Calculations on lithium zinc phosphide (P4/nmm) with DFT (r2SCAN) yield a V/N of 16 Å³/atom. Measurements on LiZnP (F-43m) find a volume of 16.08 Å³/atom (diffraction).
With hybrid DFT (HSE06), we obtain for K2Be2TeS4 (Cmcm) a computed band gap of 2.5 eV.
Calculations on Ta3B4 (Immm) with DFT (r2SCAN) yield a Fermi velocity (RMS average) of 7.71 10⁵ m/s.
Calculations on TiGe2TeF6 (Amm2) with r²SCAN+D4 yield a ρ of 4.04 g/cm^3 and a ΔE vs. competing phases of 98 meV atom⁻¹.